Calculated properties

wurtzite InN (space group P63mc) by r²SCAN+D4 => cell volume per atom 15 Å^3/atom; vs experiment: volume = 15.39 Å³/atom (diffraction)
dolomite CaMg(CO₃)₂ by RPBE => cell volume per atom 12 Å^3/atom; vs experiment: volume = 10.71 Å³/atom (diffraction)